Simulation summary

cubic intermetallic HfMnFe4 (space group #216) by r2SCAN → volume 13.4 Å³ per atom
Nd5Ir3 (space group I4/mcm) by r2SCAN → volume 25.1 Å³ per atom
triclinic barium vanadium oxide (BaV8O16) (space group #2) by r2SCAN+U → volume 11.7 Å³ per atom
trigonal barium thorium palladium phosphide (BaThPd2P2) (space group #164) by r2SCAN → volume 22.2 Å³ per atom
orthorhombic calcium lead oxide (CaPb2O3) (space group #62) by r2SCAN → volume 19.6 Å³ per atom
orthorhombic intermetallic TiCuIn (space group #63) by r2SCAN → volume 16.4 Å³ per atom
monoclinic Ge2Se3 (space group #14) by r2SCAN+rVV10 → volume 27.7 Å³ per atom
orthorhombic thallium cadmium iodide (TlCdI3) (space group #62) by r2SCAN → volume 37.6 Å³ per atom
8H-ZnS by r2SCAN+rVV10 → volume 19.4 Å³ per atom [observed: volume 19.71 Å³/atom (8-layer polytype, diffraction)]
hexagonal Sc3SiN2 (space group #194) by r2SCAN+rVV10 → volume 13.7 Å³ per atom
hexagonal niobium molybdenum aluminum carbide (Nb2Mo2AlC3) (space group #194) by r2SCAN → volume 12.5 Å³ per atom
orthorhombic BiAsTe3 (space group #62) by r2SCAN+D4 → volume 33.4 Å³ per atom
BiAuCl6 (space group P-1) by r2SCAN+rVV10 → volume 26.4 Å³ per atom [observed: volume 27.10 Å³/atom (diffraction)]
spinel ZnGa2O4 (space group #227) by r2SCAN+rVV10 → volume 10.2 Å³ per atom
monoclinic NdCoB5O10 (space group #14) by r2SCAN+U → volume 9.2 Å³ per atom [observed: volume 9.17 Å³/atom (diffraction)]
cubic ordered Ge0.125Si0.875 (space group #215) by r2SCAN → volume 20.4 Å³ per atom
tetragonal yttrium iridium silicide (YIrSi3) (space group #107) by r2SCAN → volume 17.0 Å³ per atom
PbTeSe3 (space group Pnma) by r2SCAN+rVV10 → volume 27.7 Å³ per atom
GdPdAl (space group Pnma) by r2SCAN → volume 20.1 Å³ per atom
tetragonal thallium scandium titanium oxide (TlScTiO4) (space group #129) by r2SCAN+rVV10 → volume 13.5 Å³ per atom
hexagonal Zr36Ge18N19 (space group #187), no spin by r2SCAN → volume 15.7 Å³ per atom
rhombohedral intermetallic NaCa3Pd8 (space group #160) by r2SCAN → volume 18.5 Å³ per atom
hexagonal lanthanum iridium phosphide (LaIr2P) (space group #180) by r2SCAN → volume 18.8 Å³ per atom
Ta4N5 (space group I4/m) by r2SCAN → volume 11.2 Å³ per atom
tetragonal Zr6ON2 (space group #136) by r2SCAN → volume 16.1 Å³ per atom
Ge7CF32 (space group I-43m) by optB86b-vdW → volume 15.9 Å³ per atom
xenotime YPO4 by r2SCAN+rVV10 → volume 11.9 Å³ per atom [observed: volume 11.94 Å³/atom (diffraction)]
Rb2TeSe4 (space group C2/m) by r2SCAN → volume 33.3 Å³ per atom
monoclinic ordered SnTe0.25S0.75 (space group #6) by r2SCAN+rVV10 → volume 26.8 Å³ per atom
monoclinic strontium tungsten oxide (Sr7W4O19) (space group #12) by r2SCAN → volume 13.2 Å³ per atom
rhombohedral intermetallic Co2Pd3 (space group #166) by r2SCAN → volume 13.6 Å³ per atom
monoclinic Cu2Ga2Te3S (space group #5) by r2SCAN+rVV10 → volume 24.6 Å³ per atom